{"compound": "triclinic SO₂", "space_group": "P1", "system": "at 0.5 GPa", "method": "rVV10", "volume per atom [Å3/atom]": 16.9, "experiment": "SO2 (Aea2) at ambient pressure: volume = 18.45 Å³/atom (143 K, diffraction)"}